Computed values

N2O (Pnma, No. 62), at p = 1 GPa by evGW0@PBEsol => calculated Eg (direct) 10.91 eV
SrTe (P63/mmc, No. 194) by evGW0@r2SCAN => calculated Eg (direct) 3.606 eV; vs experiment: SrTe (Fm-3m): smallest direct gap = 3.6 eV (optical spectroscopy)
Rb2SeCl4IBr (I4mm, No. 107) by HSE06 => calculated Eg (direct) 2.821 eV
AlB2PAs2 (Imm2, No. 44), at p = 10 GPa by r2SCAN => calculated Eg (direct) 1.448 eV